Q: What does r2SCAN give for AlScRa2O5 [No. 74]?
A: The energy of formation is -3.26 eV/atom.

Q: What does PBE give for Ru2AcB2 [No. 70]?
A: The net moment is 0.00 μB/atom.

Q: What does our DFT code (PBEsol) give for Si: silicon with 3 O added, structure beed22?
A: The energy from the start is -0.58 eV.

Experiment gives Pb3O2I2 (Pnma) a volume of 28.44 Å³/atom (diffraction).
Task: estimate the r2SCAN+rVV10 result for Pb3O2I2 [No. 12].
Answer: volume 27.9 Å³/atom

Q: What does r2SCAN give for GaBiSr2O6 [No. 148]?
A: The net moment is 0.00 μB/atom.

Q: What does r2SCAN give for VThN3 [No. 161]?
A: The net moment is 0.00 μB/atom.

Task: estimate the HSE06+D3 result for Ga2CdSe2S2 [No. 42].
Answer: volume 23.1 Å³/atom

Q: What does PBEsol give for Pb in a dilute Ir–Pb alloy at 770 °C?
A: The solute-vacancy binding energy is 0.809 eV, the solute's relaxation volume is 7.14 Å³ and the attempt frequency is 1.91 THz.

Q: What does PBE give for CuAl2-type TiN2?
A: The volume is 8.4 Å³/atom.

Task: estimate the r2SCAN result for TlCaCl3 [Cmcm].
Answer: electronic permittivity by r2SCAN 3.37

Task: estimate the PBEsol interface lineup with HSE06 bulk band edges including spin-orbit coupling result for Sc3Si5/Si (1/3 Al in plane 1, doping 3 × 10²⁰ cm⁻³).
Answer: electron barrier 0.577 eV

Task: estimate the PET-MAD, by classical dynamics result for ZnNa2O2 [No. 72] (element: Na, temperature: 600, vacancies: 2) (remark: perhaps an upper limit).
Answer: log10 of Na's tracer diffusion coefficient (or its upper limit) at 600 K with 2% of its sites empty, in dynamics under a universal potential -5.81 cm²/s

Q: What does r2SCAN give for Ti3ZnPb3Ge2O14 [No. 150]?
A: The volume is 13.8 Å³/atom.

Q: What does PBE perturbation theory for the electronic part and Born charges, with r2SCAN-D4 force constants give for SiO2 of TON topology incorporating 3 CF2 bridging units?
A: The static permittivity is 3.64.

Q: What does r2SCAN give for SiB6S4 [No. 164]?
A: The net moment is 0.00 μB/atom.

Task: estimate the r2SCAN+rVV10 result for GaLiGeO4 [No. 91].
Answer: energy of formation -2.11 eV/atom

Task: estimate the DFT code (r2SCAN) result for Na/Pb co-doped SnSe (Na: 10^18.52 cm⁻³, Pb: 10^18.4 cm⁻³, growth temperature: 300 °C, anion share: 1) (remark: an upper limit).
Answer: log10 of the compensating charge per cm³ 12

Q: What does r2SCAN give for PtCaH4 [No. 140]?
A: The energy of formation is -0.48 eV/atom.

Task: estimate the PBEsol result for Ni2Sb [No. 62] (compare: mixture).
Answer: volume in PBEsol 13.68 Å³ per atom and formation energy in PBEsol -0.107 eV per atom

Q: What does VASP (PBEsol) give for Cu2O, doped with 10^17.7 cm⁻³ N, grown at 625 °C with anion share 1?
A: The log10 of the holes per cm³ is 20.31.

Experimentally, ZnO (P63mc) has a saturation moment per atom of 0.0045 μB (298 K, defect-induced magnetism, 480 nm thick film, maximum versus thickness; bulk is diamagnetic, SQUID magnetometry).
Task: estimate the r2SCAN+rVV10 result for ZnO [No. 129].
Answer: net moment 0.00 μB/atom

Q: What does r2SCAN give for interstitial H in L12 LaPd3 [Pm-3m]?
A: The binding energy of one added H atom is 0.09 eV, the volume that one added H atom takes up is 4.2 Å³ and the change of the cell's net moment with one H atom added is 0.00 μB.

Q: What does r2SCAN+U give for ordered W0.5Mo0.5O3 [No. 146]?
A: The net moment is 0.00 μB/atom.

Q: What does our DFT code (r2SCAN) give for SnSe grown at 650 °C with anion share 1, incorporating 10% SnS and 10^19.6 sodium atoms per cm³ (remark: in holes, at the solubility limit)?
A: The log10 of the doping limit per cm³ is 20.62.